DFT results

According to r2SCAN meta-GGA, Pb2Se4Si [P2_1/c] has a hole effective mass mh* harmonically averaged over directions of 0.496 mₑ. According to TPSS, MoReS3Se [P3m1] has an electronic density of states near the Fermi level (within about 0.4 eV) of 0.427 states/eV per atom, an electron spin polarization in an energy window around EF of 9.15 % and a largest single-site spin moment (m_max) of 0.357 μB. According to DFT-LDA, brizziite (NaO3Sb) has a cell volume per atom of 12.8 Å3/atom. Experimentally, NaO3Sb (R-3) has a volume of 12.92 Å³/atom (diffraction). At the r2SCAN meta-GGA level, Ga6N5P [P31m] shows a cell volume per atom of 12.6 Å3/atom. At the rSCAN level, AlGa2O6Sc [P4/mmm] (at 9 GPa) shows an electronic density of states near the Fermi level (within about 0.2 eV) of 0.485 states/eV per atom. According to DFT (PBE), O2Zr [P4_2/nmc] (remark: doubtful) has a hole effective mass mh* harmonically averaged over directions of 1.579 mₑ. According to SCAN, wurtzite GaN [P63mc] has a cell volume per atom of 11.7 Å3/atom. As measured, GaN (P63mc) has a volume of 11.52 Å³/atom (diffraction). At the DFT-LDA level, body-centered tetragonal In shows a cell volume per atom of 24.9 Å3/atom. Experiment gives In (I4/mmm) a volume of 26.02 Å³/atom (diffraction). At the PET-OMat-S (machine-learned potential) level, VIrSi [P-62m] shows an elastic stiffness coefficient c44 of 92.55 GPa, a polycrystalline Poisson's ratio ν (Hill average) of 0.315, a polycrystalline P-wave velocity of 5.399 km/s, an aggregate shear-wave velocity VS of 2.806 km/s and an elastic Debye temperature θD of 387.9 K. At the PBE+D3(BJ) level, ordered In0.25Ga0.75S [P3m1] shows a formation energy per atom of -0.68 eV/atom. According to DFT (PBEsol), O6PbSrTi2 [Fm-3m] (-1% biaxial strain parallel to (001)) has a crystallographic density Dx of 6.837 g/cc, a mean NN distance of 2.103 Å, a distance from oxygen to the closest atom in its first coordination shell of 1.936 Å, a longest O bond length in the first coordination shell of 1.970 Å and a strain perpendicular to the (001) plane of 0.722 %. According to r2SCAN meta-GGA, an ultrathin sheet of Cl2Co (+1.5% uniaxial strain along the shortest lattice vector, other dimensions fixed) has a valence band maximum below the vacuum level of 6.98 eV. At the PET-MAD-S 1.6 (machine-learned potential) level, ordered Hf0.75Zr0.25C [Cmmm] (+1.5% [100] uniaxial strain) shows a cell volume per atom of 12.8 Å3/atom. According to DFT (PBE), AlGa3In2N6 [Cm] (+1.2% biaxial strain parallel to (100)) has an average electron effective mass of 0.12 mₑ. At the DFT (PBE) level, double perovskite MgO6Sr2W [I4/m] (at 10 GPa) shows a unit-cell edge length a of 5.496 Å, a c of 7.902 Å, a crystallographic density Dx of 6.671 g/cc and a mean NN distance of 2.058 Å. Measurements on MgO6Sr2W (I4/m) at ambient pressure find a = 5.588, c = 7.945 Å (295 K, powder diffraction). According to DFT (PBEsol), AlLaO6PbTi [P4_2/mmc] (-1% biaxial strain parallel to (001)) has a cell volume per atom of 11.3 Å3/atom. According to DFT-LDA, Ce2O6Sn [P-3m1] (remark: doubtful) has a hole effective mass mh* harmonically averaged over directions of 1.950 mₑ. At the r2SCAN meta-GGA level, γ-Co2O4Si (+0.8% biaxial strain parallel to (110)) shows a total magnetic moment per atom of 0.86 μB/atom. According to vdW-DF-C09, In6P5As [P3m1] (remark: doubtful: the gap is so narrow that the bands may be inverted) has a hole effective mass mh* harmonically averaged over directions of 0.086 mₑ. At the SevenNet-l3i5 (machine-learned potential) level, Co3NiSi8 [Pmmm] (+2% [001] uniaxial strain) shows a cell volume per atom of 12.9 Å3/atom. According to PBE0, ordered Sc0.75Al0.25N [R-3m] has a computed lowest direct band-gap energy E_dir of 3.391 eV. At the revPBE level, Al2LaO6Y [I-42m] (remark: doubtful: it includes the strain energy of another functional's geometry) shows a formation energy per atom of -3.07 eV/atom. According to PBE+D3(BJ), ordered Cd0.5Hg0.5HF [Cmmm] has a crystallographic density Dx of 6.773 g/cc, a mean NN distance of 2.082 Å, a unit-cell edge length a of 6.403 Å, a cell length b of 8.221 Å, a c of 3.289 Å and an average distance from the Hg site to its 6 nearest neighbors of 2.195 Å. At the DFT (PBE) level, Cl6K2W [Fm-3m] shows an electronic density of states near the Fermi level (within about 0.2 eV) of 1.238 states/eV per atom, a G_VRH of 6.19 GPa, an E_Hill of 15.95 GPa, an elastic stiffness coefficient c11 of 18.41 GPa, an elastic stiffness coefficient c12 of 9.65 GPa and an elastic stiffness coefficient c44 of 7.81 GPa.